1. MnZnMo2O8 (P2), 1 + 1 superlattice: r2SCAN average distance between Zn and its 6 nearest neighbours 2.116 Å, average distance between Mn and its 6 nearest neighbours 2.119 Å
2. ordered Pd₃Se₀.₅S₀.₅ (C2/m), superlattice period 2 + 2: r2SCAN volumetric mass density 9.566 g/cm³, mean nearest-neighbour distance 2.365 Å, unit-cell edge length a 5.444 Å, lattice parameter b 7.554 Å, lattice parameter c 12.66 Å, ∠(a, c) of the conventional cell 90.10 deg
3. rhombohedral potassium metaniobate: HSE06 (remark: doubtful) hole effective mass (harmonic mean over directions) 1.637 m_0
4. Mn₂FeIr₂CoAlGa (Pmm2), superlattice period 1 + 1: PBEsol+DMFT maximum dynamically screened moment of a d shell in the paramagnetic state 3.497 Bohr magnetons, maximum short-time (τ = 0) d-shell moment 3.678 Bohr magnetons
5. Rb₂SrCaAsP (Pmm2), superlattice period 1 + 1: PET-OMat-S (machine-learned potential) bulk elastic modulus 20 GPa
6. Ti-Ru-Bi compound Ti₂Ru₃Bi₂ (R3m): PBEsol mean atomic volume 17.5 Å³ per atom
7. NbSeS (R3m), superlattice period 1 + 1: r2SCAN+D3(BJ) DOS near E_F (about ±0.4 eV) 0.700 states/eV per atom, G_Hill 29.77 GPa, Hill Young's modulus E_H 74.69 GPa, elastic constant C11 171.8 GPa, elastic constant C12 58.17 GPa, elastic constant C13 8.25 GPa
8. SnHgSe₂ (tin mercury selenide), two-dimensional crystal, bilayer, parallel stacking, Se over Sn: PBEsol+D3 (remark: doubtful) work function φ 4.35 eV
9. ZnHgAs2P2 (P2221), 2 + 2 superlattice: PBEsol enthalpy of formation 0.00 eV/atom
10. 2H-tantalum disulphide: r2SCAN+D3(BJ) calculated bandgap energy 0.00 eV
11. Ti-V compound Ti₅V (P6̄2m): revTPSS (remark: doubtful: it includes the strain energy of another functional's geometry) enthalpy of formation 0.08 eV/atom
12. ordered InSe₀.₅S₀.₅, two-dimensional crystal, bilayer, one layer rotated by 180°, S directly above Se: HSE06@PBE (remark: doubtful) CBM depth below vacuum 4.11 eV
13. Ni-Pd-Cd compound Ni₃Pd₃Cd₂ (P3̄m1), superlattice period 2 + 2: rev-vdW-DF2 (remark: doubtful: it includes the strain energy of another functional's geometry) enthalpy of formation -0.05 eV/atom
14. C15 NbCr₂ (Fd3̄m): vdW-DF3-opt1 DOS near E_F (about ±0.4 eV) 1.139 states/eV per atom
15. A15 Ta₃Ge: SCAN+rVV10 (remark: doubtful: it includes the strain energy of another functional's geometry) enthalpy of formation -0.22 eV/atom
16. Ni3GeTe2, sheet, two layers, parallel, Te over Ge: r2SCAN+D3(BJ) DOS near E_F (about ±0.2 eV) 0.530 states/eV per atom, bilayer binding energy 0.544 J/m^2
17. cadmoselite (cadmium(II) selenide): r2SCAN mean atomic volume 28.9 Å³ per atom [measured: volume 28.05 Å³/atom (diffraction)]
18. Pt-Ag-Au compound Pt₂Ag₅Au₅ (Pmmm), superlattice period 1 + 1: LDA calculated bandgap energy 0.00 eV
19. Mg-Ti-Ir-Zn compound MgTiIrZn (F4̄3m): SG4 589 nm reflectivity 57.55 %, refractive index at 589 nm 3.361, imaginary part of the refractive index at 589 nm 3.557, refractive index at 193 nm 1.101, imaginary part of the refractive index at 193 nm 2.051
20. Ta2Ti2WRu3 (P4/mmm), 4 + 4 superlattice: LDA DOS near E_F (about ±0.4 eV) 0.666 states/eV per atom
21. Sc2RuLi (Fm-3m): r2SCAN volumetric mass density 4.744 g/cm³, mean nearest-neighbour distance 2.823 Å, unit-cell edge length a 6.520 Å, average distance between Li and its 8 nearest neighbours 2.823 Å
22. Zr₂Mn₂Zn₆CuHg (R3m), superlattice period 2 + 2: PBEsol mean atomic volume 14.9 Å³ per atom
23. NdYGa4Sb2 (P4/mmm), 2 + 2 superlattice: PBEsol (remark: doubtful: the cells may be in different spin or electronic states, so their differences needn't come from the stated change) volumetric mass density 7.317 g/cm³, mean nearest-neighbour distance 3.096 Å, unit-cell edge length a 4.456 Å, lattice parameter c 17.27 Å, average distance between Nd and its 12 nearest neighbours 3.125 Å, average distance between Y and its 12 nearest neighbours 3.112 Å
24. Ni₃Sb (nickel antimonide) (Pm3̄m): PBEsol enthalpy of formation -0.18 eV/atom [measured: Ni3Sb (δ, Pmmn): formation enthalpy -75.3 kJ/mol, or -0.195 eV/atom]